Computed values

Compound & Symmetry & System & Functional & Remark & Result & observed \\
\hline
cubic niobium-three-tin & - & Sn_Nb^{×}, calculated in a cell of 32 atoms & DFT-LDA & - & D(E) averaged from about 0.4 eV below to about 0.4 eV above E_F 0.949 states/eV per atom & - \\
SnGe2Te3 & Cm, #8 & Sb_Sn, on 1 of 4 sublattice sites & DFT (r2SCAN) & - & calculated largest spacing between adjacent energy levels near the Fermi level 0.380 eV; calculated energy gap between occupied and unoccupied states 0.000 eV & - \\
MgCdZn2S4 & Cm, #8 & (0 1 0) surface plane, 5.9 Å thick & DFT (PBEsol) & - & calculated E_g 2.6 eV & - \\
Ta2Si & I4/mcm & (101) surface, 9.8 Å film & DFT (PBEsol) & - & WF 3.9 eV & - \\
AlInGa2O6 & Cm, #8 & - & PBEsol+D3(BJ) & doubtful: it includes the strain energy of another functional's geometry & mixing enthalpy with respect to C2/m AlGaO3 and C2/m InGaO3 76.14 meV per atom & - \\
Ba3CaZn2N4 & Amm2 & - & DFT (PBE) & - & electron effective mass 0.76 m0 & - \\
Ge6Se7S5 & P1, #1 & - & DFT (PBEsol) & - & V/N 28 Å^3/atom & - \\
InGaAlN3 & Cm, #8 & Va_Ga^{×} (site 2 of 2), calculated in a cell of 36 atoms & DFT (PBE) & - & average outward displacement of the defect's nearest neighbors 0.216 angstrom; maximum host-atom displacement 0.273 angstrom & - \\
C15 CaAl2 & - & Pb_Al, on 1 of 32 sublattice sites & DFT (r2SCAN) & - & length of lattice vector a 8.016 angstrom; average of the 6 shortest interatomic distances from the doping site 2.959 angstrom; relative change in volume per atom 1.174 % & - \\
InGa2Al3N6 & P3m1 & neutral Al vacancy (site 2 of 3), 36-atom cell, from the pure elements & SevenNet-0 (machine-learned potential) & - & formation energy 8.0 eV & - \\
P2Se3 (diphosphorus triselenide) & C2/m, #12 & - & PBE+D3(BJ) & - & length of lattice vector a 13.06 angstrom; lattice parameter b 3.578 angstrom; c 9.030 angstrom; crystal density 4.715 g/cm³; average distance from each atom to its closest neighbor 2.378 angstrom; cell angle beta (conventional cell) 93.85 deg & - \\
WTeS & Cm, #8 & - & HSE06@PBE & - & calculated E_g 1.3 eV & - \\
Li2Fe2PAs & P4mm, #99 & - & PET-OMat-S (machine-learned potential) & - & elastic tensor component C44 29.87 GPa & - \\
LiBiCl2Br2 & Cmmm, #65 & two-dimensional structure, 5 layers thick & PBE0@PBE & - & calculated minimum vertical band gap 4.462 eV & - \\
Ru2Al3 & I4/mmm, #139 & (0 0 1) surface plane, 7.1 Å thick & DFT-LDA & doubtful: the k-mesh, or the interpolation on it, may be too coarse & WF 3.5 eV & - \\
PtNi2Si3 & P-4m2 & - & DFT-LDA & - & D(E) averaged from about 0.4 eV below to about 0.4 eV above E_F 0.432 states/eV per atom & - \\
W2CrMoO12 & Imm2, #44 & - & PBE+U & doubtful: it includes the strain energy of another functional's geometry & mixing enthalpy with respect to Imma WMoO6 and Imma WCrO6 8.459 meV per atom & - \\
LaRhSi3 & I4mm, #107 & (1 0 0) surface plane, 4.2 Å thick & DFT (PBEsol) & - & WF 4.1 eV & - \\
Mg2Zn3SeTe4 & Cm, #8 & Va_Mg^{×} (next to 4 Te), calculated in a cell of 30 atoms & DFT (PBE) & - & average outward displacement of the defect's nearest neighbors -0.265 angstrom; maximum host-atom displacement 0.300 angstrom & - \\
wurtzite-stannite copper cadmium germanium sulfide & Pmn2_1, #31 & - & DFT (PBEsol) & - & length of lattice vector a 7.637 angstrom; lattice parameter b 6.488 angstrom; c 6.246 angstrom & a = 7.692, b = 6.555, c = 6.299 Å (diffraction, on the paper's own axes) \\
InAl2P3 & Imm2, #44 & - & PBE+D3(BJ) & doubtful: it includes the strain energy of another functional's geometry & formation energy -0.4 eV atom⁻¹ & - \\
W2Mo2S7Se & P3m1, #156 & - & SevenNet-0+D3(BJ) (machine-learned potential) & - & elastic tensor component C44 11.82 GPa; VRH Poisson's ratio 0.303 & - \\
Sn2S2SeTe & Cm, #8 & two-dimensional structure, 1-layer-thick film & r2SCAN+D3(BJ) & - & D(E) averaged from about 0.2 eV below to about 0.2 eV above E_F 0.214 states/eV per atom & - \\
ordered SnS0.4Se0.6 & C2/m, #12 & - & DFT (PBE) & - & calculated energy gap between occupied and unoccupied states 0.042 eV & - \\